Computed values

compound	symmetry	case	method	remark	result	lab value
tetragonal AlAsO$_4$ (aluminium arsenate)	I$\bar{4}$, No. 82	-	DFT-PBEsol	-	volume 16.5 Å³/atom	AlAsO4 (P3121): volume = 13.61 Å³/atom (173 K, diffraction)
hexagonal AlTi$_6$SiC$_4$	P$\bar{6}$m2, No. 187	-	DFT-PBE	-	volume 12.4 Å³/atom	-
orthorhombic GaBAsSb	Pmm2, No. 25	-	PET-OMat-S (machine-learned potential)	-	energy of formation 0.18 eV/atom	-
tetragonal KScF$_4$ (potassium tetrafluoroscandate)	I$\bar{4}$m2, No. 119	same cell size and shape as KGaF$_4$	HSE03	-	calculated band gap 8.30 eV	-
orthorhombic Mg$_2$CdZn$_3$O$_6$ (magnesium cadmium zinc oxide)	Pmmm, No. 47	-1.6% equibiaxial strain in (001)	PET-OMat-S (machine-learned potential)	-	volume 10.5 Å³/atom	-
rhombohedral intermetallic Pd$_4$Ni$_3$	R$\bar{3}$m, No. 166	-	DFT-PBEsol	-	lattice constant a 2.666 Å; lattice constant c 44.33 Å; density 10.99 g/cm³; mean distance to the nearest neighbour 2.529 Å; shortest distance from Ni to its first shell of neighbours 2.406 Å; longest distance from Ni to its first shell of neighbours 2.666 Å	-
tetragonal Ta$_3$Si$_5$C$_8$	P$\bar{4}$, No. 81	-	DFT-r2SCAN	-	energy of formation 0.02 eV/atom	-
trigonal InB$_2$N$_2$P	P3m1, No. 156	-	DFT-PBE	without LO-TO splitting	top optical phonon 941 cm-1	-
tetragonal ordered Ba$_{0.5}$Sr$_{0.5}$ZrO$_3$	P4/mmm, No. 123	-	DFT-PBE	-	mean electron mass 0.48 m_e	-
rhombohedral GeSe	R3m	+2% biaxial strain in the (0001) plane, other dimensions held	PET-MAD-S 1.6 (machine-learned potential)	doubtful: it relaxed to a cell whose proportions differ from the given one's by over 8%	lowest optical phonon at the zone centre (negative if imaginary) 118.5 cm⁻¹	-
rhombohedral Y$_2$Sc$_2$InN$_5$ (yttrium scandium indium nitride)	R3m, No. 160	-3% equibiaxial strain in (11$\bar{2}$0)	PET-OMat-S (machine-learned potential)	-	energy relative to the unstrained cell 28.42 meV/atom; mean in-plane stress, positive in tension -12.10 GPa	-
monoclinic ZrNb$_3$Si$_4$ (zirconium niobium silicide)	Pm, No. 6	-	PET-OMat-S (machine-learned potential)	-	lowest optical phonon at the zone centre (negative if imaginary) 154.2 cm⁻¹	-
cubic YBO$_3$ (yttrium borate)	Pm$\bar{3}$m, No. 221	-	DFT-PBE	-	calculated band gap 2.80 eV	-
Mo$_3$S$_4$Te$_2$	-	ultrathin sheet, uniaxial ε = +1.6% along the shortest lattice translation	DFT-PBE	doubtful	electron affinity 3.39 eV	-
Ge3Si7	Imm2	-1.5% biaxial strain in the (001) plane	GFN1-xTB (tight binding)	doubtful: the gap is so narrow that the bands may be inverted	hole mass (harmonic mean over directions) 0.227 m_e	-
MgHgZn3Se5	R3m	-	PBE+D3	doubtful: the cell isn't fully relaxed	mean electron mass 0.07 m_e	-
rhombohedral ordered Cd$_{0.5}$Zn$_{0.5}$Se$_{0.5}$Te$_{0.5}$	R3m, No. 160	-2.4% equibiaxial strain in (10$\bar{1}$0)	MACE-MPA-0 (machine-learned potential)	without LO-TO splitting	top optical phonon 175 cm-1	-
orthorhombic ordered Ga$_{0.5}$Al$_{0.5}$P$_{0.5}$As$_{0.5}$	Pmm2, No. 25	-1.6% strain applied along the [010] axis	DFT-PBEsol	-	volume 21.3 Å³/atom	-
trigonal Ca$_3$P$_2$ (calcium phosphide)	P$\bar{3}$m1, No. 164	+1% strain applied along the [11$\bar{2}$0] axis	GLLB-SC	-	hole mass (harmonic mean over directions) 0.523 m_e	-
rhombohedral Ag$_4$AsF	R$\bar{3}$m, No. 166	-	PBE+D3(BJ)	-	density of states within about 0.2 eV of the Fermi level 0.182 states/eV per atom	-
GaAlP2	R3m	+3.6% shear strain between [0001] and [1-100]	DFT-PBE	-	mean electron mass 0.28 m_e	-
monoclinic intermetallic RhCoPd$_2$	C2/m, No. 12	-	DFT-PBE	-	volume 14.1 Å³/atom	-
orthorhombic PdNiGe$_2$ (palladium nickel germanide)	Pmn2$_1$, No. 31	-	DFT-r2SCAN	-	density of states within about 0.2 eV of the Fermi level 0.303 states/eV per atom	-
orthorhombic MnVO$_4$ (manganese vanadium oxide)	Cmmm, No. 65	-	DFT (LDA)	-	lattice constant a 6.244 Å; lattice constant b 6.291 Å; lattice constant c 2.768 Å; density 5.189 g/cm³; mean distance to the nearest neighbour 1.866 Å	-